Calculated properties

Compound & Space group & Case & Functional & Volume per atom [Å³ per atom] & expt. \\
\hline
WN & P63mc & - & PBEsol & 11.6 & WN (P-6m2): volume 10.23 Å³/atom (diffraction) \\
corundum V2O3 & R-3c & at 15 GPa & PBEsol & 8.9 & V2O3 (R-3c) at ambient pressure: volume 9.88 Å³/atom (diffraction) \\
Ni$_3$O$_2$ & R$\bar{3}$m & - & PBE & 11.5 & - \\
YBiV$_2$O$_8$ & I$\bar{4}$m2 & +1.5% isotropic strain within the (110) plane & PBEsol & 13.8 & - \\
In$_4$AlP$_4$As & Imm2 & - & GFN1-xTB (tight binding) & 25.5 & - \\
Zr2WHfSi4 & Pm & - & LDA & 15.9 & - \\
FeSi-type CoGe & - & at 10 gigapascals & LDA & 11.1 & - \\
Mo$_2$SiGe$_3$ & Pm & - & PBEsol & 15.1 & - \\
Ga$_3$AsSb$_2$ & Imm2 & +1.6% isotropic strain within the (001) plane & PBE+D3(BJ) & 27.6 & - \\
Ge$_7$Si$_3$ & R3m & at 2 gigapascals & MACE-MPA-0 (machine-learned potential) & 21.8 & - \\
Th$_3$Si$_2$ & P4/mbm & +2% isotropic strain within the (100) plane & PBEsol & 25.3 & unstrained Th3Si2 (P4/mbm): volume 25.50 Å³/atom (diffraction) \\
BiTaPI & P3m1 & - & PBE+D3(BJ) & 24.1 & - \\